DFT results

Calculations on monoclinic Cs2Cd2SnTe4 in C2/m, No. 12 with HSE06 yield a calculated minimum direct band gap of 1.827 eV.

With AM05, we obtain for Zn2SSe in R3m a calculated minimum direct band gap of 1.503 eV.

Calculations on rhombohedral BaIn2P2 in R-3m, No. 166 with LMBJ yield a calculated minimum direct band gap of 0.768 eV.

With DD-r²SCANH, we obtain for rhombohedral Al4C3 in R-3m (-0.75% biaxial strain in the (11-20) plane) a calculated minimum direct band gap of 3.126 eV.

Calculations on monoclinic In2Ga2PSbAs2 in Pm, No. 6 (cell parameters taken from In2Al2PSbAs2) with HSE03+SOC yield a calculated minimum direct band gap of 0.268 eV.

With TPSSh, we obtain for tetragonal CsAgH2I4 in I422, No. 97 (cell parameters taken from CsKH2I4) a calculated minimum direct band gap of 1.724 eV.

With LDA, we obtain for tetragonal Cd2AsI in I-42d, No. 122 (1 GPa) a calculated minimum direct band gap of 0.590 eV.

Calculations on rhombohedral Cu2TeF6 in R-3, No. 148 with B3PW91 yield a calculated minimum direct band gap of 2.176 eV.

Calculations on rhombohedral TiSnPtS6 in R3, No. 146 (6 GPa) with SCAN+rVV10 yield a calculated minimum direct band gap of 0.553 eV.

With HSE06, we obtain for orthorhombic InS in Pnnm, No. 58 (under biaxial strain of -3.6% in the (100) plane) (remark: doubtful: the result may owe much to the strain of another method's geometry) a calculated minimum direct band gap of 2.829 eV. When unstrained InS (Pnnm) is measured, the smallest direct gap is 2.44 eV (single crystal, 300 K, optical measurements).

Calculations on tetragonal LiIn2SbS2 in I-4m2, No. 119 (cell parameters taken from LiIn2AsS2) with HSE12 yield a calculated minimum direct band gap of 1.031 eV.

With PBEsol, we obtain for tetragonal In2BP3 in I-4m2, No. 119 a calculated minimum direct band gap of 0.273 eV.